{"compound": "CoMo", "space_group": "P4/mmm", "method": "DFT (PBEsol)", "ρ_calc [g/cm^3]": 10.29, "average nearest-neighbour interatomic distance [angstrom]": 2.600, "a [angstrom]": 2.615, "unit-cell parameter c [angstrom]": 3.656, "mean bond length between the Co site and its 12 nearest neighbours [angstrom]": 2.605}
{"compound": "SnPdCe", "space_group": "F-43m", "method": "DFT (PBEsol)", "cell volume per atom [Å^3/atom]": 24.2, "observed": "SnPdCe (Pnma): volume = 23.61 Å³/atom (diffraction)"}
{"compound": "ZrRu3C", "space_group": "Pm-3m", "system": "at 4 GPa", "method": "PBE+rVV10L", "remark": "without LO-TO splitting", "highest optical phonon frequency at Γ [1/cm]": 545}
{"compound": "ordered Ga0.5Al0.5Sb", "space_group": "R3m", "system": "at 0.5 GPa", "method": "DFT-LDA", "remark": "doubtful: the gap is so narrow that the bands may be crossed or inverted", "calculated minimum direct band gap [eV]": 0.081}
{"compound": "ZrMoSe4", "space_group": "P-6m2", "system": "+2% isotropic strain within the (0001) plane", "method": "DFT-LDA", "remark": "without LO-TO splitting", "highest optical phonon frequency at Γ [1/cm]": 296}
{"compound": "diamond-cubic Ge", "space_group": "Fd-3m", "method": "GFN1-xTB (tight binding)", "cell volume per atom [Å^3/atom]": 24.4, "observed": "volume = 22.64 Å³/atom (298 K, diffraction)"}
{"compound": "cubic CdKF3", "space_group": "Pm-3m", "method": "HSEsol", "calculated VBM–CBM gap [eV]": 4.94}
{"compound": "Co3MgK4F12", "space_group": "C2", "method": "PBE+U", "E_form [eV atom⁻¹]": -2.90}
{"compound": "ordered MnSe0.75Te0.25", "space_group": "Pmm2", "method": "MACE-MPA-0 (machine-learned potential)", "remark": "without LO-TO splitting", "highest optical phonon frequency at Γ [1/cm]": 174}
{"compound": "TaZrSiGe", "space_group": "Pmm2", "method": "DFT (PBE)", "a [angstrom]": 3.752, "unit-cell parameter b [angstrom]": 7.707, "unit-cell parameter c [angstrom]": 4.856, "ρ_calc [g/cm^3]": 8.819, "average nearest-neighbour interatomic distance [angstrom]": 2.677, "shortest Si–neighbor distance in the first coordination shell [angstrom]": 2.650}
{"compound": "Ta2LuYO8", "space_group": "C2", "method": "MACE-MPA-0 (machine-learned potential)", "remark": "without LO-TO splitting", "highest optical phonon frequency at Γ [1/cm]": 789}
{"compound": "Cs3CuF5", "space_group": "P4/mbm", "system": "+3% uniaxial strain along [110]", "method": "DFT (PBE)", "magnetic moment [μ_B/atom]": 0.11}